Zn2CdPb [F-43m] by revPBE => average Fermi velocity 9.642 10⁵ m/s
Co [Fm-3m] by r2SCAN meta-GGA => mean density of states in a window of roughly ±0.2 eV centred on EF 0.658 states/eV per atom, average Fermi velocity 5.413 10⁵ m/s, largest atomic spin magnetic moment 1.950 μB [lab value: Co (cubic close-packed (fcc), nanocrystalline, Fm-3m): ordered moment 1.8 μB (film, 21.6 nm, for Co, 300 K, SQUID magnetometry)]